## tetragonal Au1 Ga4 In1 Y1 in P4/mmm
HSE06 hybrid DFT results
calculated E_g: 0.0 eV

## CaZnGe2 in R-3m
HSE06 hybrid DFT results
calculated E_g: 0.0 eV

## orthorhombic B2 Cr1 Re1 in Amm2
HISS results
calculated E_g: 0.0 eV

## ilmenite-type MnNiO3 in R-3, -3% biaxial strain in the (0001) plane, other dimensions held
vdW-DF-cx results
calculated E_g: 0.8 eV
experiment: MnNiO3 (rhombohedral, R-3): band gap = 2.2 eV (nanostructure, UV-visible absorption)

## tetragonal As1 Cs2 F5 in I4mm
HSE06 hybrid DFT results
calculated E_g: 6.1 eV

## orthorhombic Al3 Ga1 N4 in Amm2, (001) in-plane biaxial strain of -1%
r2SCAN meta-GGA results
calculated E_g: 3.7 eV
experiment: Al0.75Ga0.25N (alloy, wurtzite, P63mc): band gap = 5.25 eV (film, 300 K, deep-UV photoluminescence)

## Mg4ZnSe5 in R3m, at 3 GPa
HISS results
calculated E_g: 3.7 eV

## cubic Li3 Na1 S4 Ti1 in P4̄3m
HSE06 hybrid DFT results
calculated E_g: 3.7 eV

## tetragonal Cu2 Ga1 Ir1 in P4/mmm
r2SCAN-L results
calculated E_g: 0.0 eV

## hexagonal Pt1 Si1 Ti1 in P6₃mc
AM05 results
calculated E_g: 0.0 eV

## tetragonal Cu1 K1 O1 in I4/mmm
HSE06 hybrid DFT results
calculated E_g: 2.8 eV

## monoclinic Ag2 K2 S4 Th1 in C2/m
optB88-vdW results
calculated E_g: 1.5 eV

## cubic Au1 In1 Ti1 in F4̄3m, same cell size and shape as HfAuIn
TPSSh results
calculated E_g: 0.7 eV

## tetragonal Al1 Ba1 Ga1 Se4 in P4/nbm
DD-r2SCANH results
calculated E_g: 3.5 eV

## γ-GaSe, +1.5% [112̄0]/[11̄00] shear strain
r2SCAN+D3(BJ) results
calculated E_g: 1.5 eV
experiment: unstrained GaSe (R3m): band gap = 2.0 eV

## tetragonal Mg4 Pd1 Sn1 in I422
HSE06 hybrid DFT results
calculated E_g: 0.0 eV